Relaxed structures from a DFT study of Pt on Pb's site in PbS (Fm-3m)

They can include metastable forms and reference structures, such as a clean host or a free molecule. Learned potentials proposed many of the starting structures, and made any amorphous part.

A periodic cell (Pb26PtS27), relaxed in DD-RSH-CAM:
54
Lattice="8.9129 0 -8.9129 0 8.9129 -8.9129 8.9129 8.9129 0" pbc="T T T"
S 8.941 8.914 -15.441
Pb 5.971 8.914 -14.88
S 11.888 11.876 -14.86
S 14.863 14.872 -14.878
Pb 5.96 5.936 -11.871
Pb 11.879 5.931 -11.874
S 8.902 5.957 -11.914
Pb 2.956 8.914 -11.863
S 5.939 8.911 -11.884
Pb 5.962 11.894 -11.869
S 8.906 11.869 -11.906
Pb 11.88 11.898 -11.873
S 14.85 11.87 -11.894
S 11.867 14.872 -11.884
Pb 8.92 2.974 -11.802
Pb 8.942 8.915 -11.825
S 11.804 8.912 -11.827
Pb 8.918 14.855 -11.804
Pb 6.031 2.974 -8.913
Pb 11.812 2.97 -8.912
S 8.915 3.219 -8.916
Pb 8.916 5.923 -8.915
S 5.916 5.957 -8.929
S 11.896 5.956 -8.919
S 2.398 8.915 -8.9
Pb 6.008 8.915 -8.893
S 8.919 8.915 -8.915
Pb 11.83 8.914 -8.934
S 15.435 8.911 -8.942
S 5.924 11.868 -8.926
Pb 8.921 11.906 -8.911
S 11.901 11.868 -8.915
S 8.908 14.605 -8.923
Pb 6.029 14.855 -8.915
Pb 11.805 14.856 -8.914
S 5.954 2.952 -5.962
Pb 8.921 2.97 -6.021
Pb 5.96 5.93 -5.952
Pb 11.877 5.932 -5.957
S 2.971 5.955 -5.952
Pb 2.911 8.913 -6.009
S 6.016 8.912 -6.02
Pb 8.896 8.914 -5.998
S 11.879 8.915 -5.965
Pb 5.961 11.898 -5.952
Pb 11.878 11.894 -5.956
Pb 8.92 14.856 -6.028
S 8.915 5.955 -5.933
S 8.919 11.868 -5.928
S 2.957 2.952 -2.967
S 5.933 5.949 -2.985
Pb 6.015 8.915 -2.904
S 8.886 8.91 -2.402
Pt 8.916 8.911 -0.008

A periodic cell (Pb26PtS27, charge -2), relaxed in DD-RSH-CAM:
54
Lattice="8.9129 0 -8.9129 0 8.9129 -8.9129 8.9129 8.9129 0" pbc="T T T"
Pb 14.872 14.872 -17.801
Pb 6.011 8.911 -14.922
S 11.843 11.888 -14.872
Pb 17.8 14.872 -14.871
Pb 11.773 8.905 -14.818
S 14.823 14.831 -14.822
S 8.843 8.905 -14.718
Pb 5.984 5.916 -11.851
S 8.928 5.889 -11.869
Pb 11.869 5.935 -11.868
Pb 8.912 8.909 -11.874
S 11.895 8.889 -11.9
S 8.928 11.918 -11.868
Pb 11.868 11.88 -11.862
S 11.929 14.799 -11.932
S 6.032 8.9 -11.809
Pb 14.816 8.909 -11.772
Pb 5.986 11.905 -11.848
S 14.866 11.891 -11.848
Pb 8.95 14.945 -11.783
Pt 10.113 17.802 -10.113
Pb 11.78 14.944 -8.951
Pb 5.964 2.944 -8.883
S 8.874 3.094 -8.873
S 5.914 5.912 -8.876
Pb 8.896 5.902 -8.904
S 11.868 5.888 -8.93
Pb 6.002 8.906 -8.915
Pb 11.874 8.907 -8.915
S 5.907 11.902 -8.88
Pb 8.903 11.911 -8.898
S 11.864 11.915 -8.934
S 8.874 14.716 -8.875
S 8.847 8.905 -8.847
S 14.715 8.906 -8.843
S 3.036 8.905 -8.747
Pb 8.886 2.944 -5.961
S 2.933 5.911 -5.954
Pb 11.849 5.91 -5.986
Pb 8.912 8.908 -6.003
S 11.806 8.899 -6.034
Pb 11.854 11.906 -5.983
S 5.908 2.977 -5.911
S 8.877 5.908 -5.912
Pb 5.931 5.973 -5.933
S 5.862 8.903 -5.866
Pb 5.934 11.842 -5.931
S 8.877 11.9 -5.909
Pb 3.127 0.001 -3.124
S 3.016 2.984 -3.023
S 8.747 8.905 -3.035
Pb 0.036 2.878 -2.871
S 5.953 5.913 -2.933
Pb 2.873 2.873 -0.029

A periodic cell (Pb26PtS27, charge +1, net moment 1 μB), relaxed in HSE06:
54
Lattice="8.9129 0 -8.9129 0 8.9129 -8.9129 8.9129 8.9129 0" pbc="T T T"
Pb 5.973 8.882 -14.854
S 8.911 8.875 -14.896
Pb 8.927 11.823 -14.857
S 11.866 11.835 -14.879
S 14.854 14.83 -14.928
Pb 11.902 14.822 -14.838
Pb 8.903 8.883 -12.018
Pb 5.957 5.913 -11.868
S 8.869 5.915 -11.899
S 5.924 8.867 -11.931
S 11.829 8.869 -11.862
S 8.871 11.817 -11.889
S 14.816 11.824 -11.921
Pb 5.954 11.851 -11.874
Pb 11.893 11.859 -11.877
S 11.822 14.827 -11.884
Pb 8.922 14.85 -11.854
Pb 11.86 17.794 -11.878
S 5.942 5.94 -8.961
S 15.395 8.871 -8.985
S 5.96 11.787 -8.957
S 8.89 15.388 -8.956
S 8.9 2.359 -8.942
Pb 6.017 2.911 -8.908
S 11.803 5.942 -8.926
Pb 8.932 6.022 -8.885
S 2.409 8.872 -8.896
Pb 5.993 8.889 -8.886
S 8.912 8.892 -8.901
Pb 11.838 8.886 -8.923
Pb 2.923 11.823 -8.898
Pb 8.925 11.772 -8.891
S 11.821 11.791 -8.923
Pb 6.026 14.863 -8.908
Pb 11.845 14.853 -8.897
S 5.945 2.91 -6.01
S 2.947 5.916 -5.971
S 8.9 5.929 -6.009
S 5.959 8.872 -6.018
S 11.851 8.877 -5.952
S 8.905 11.814 -5.997
Pb 2.987 2.943 -5.925
Pb 0.016 5.942 -5.933
Pb 5.955 5.904 -5.928
Pb 2.959 8.882 -5.95
Pb 5.953 11.863 -5.927
Pb 8.928 8.886 -5.811
S 2.913 2.908 -2.967
Pb 2.982 5.905 -2.96
S 5.899 5.906 -3.013
Pb 5.94 8.882 -2.972
S 8.876 8.869 -2.909
Pb 8.921 11.824 -2.94
Pt 8.901 8.873 -0.049
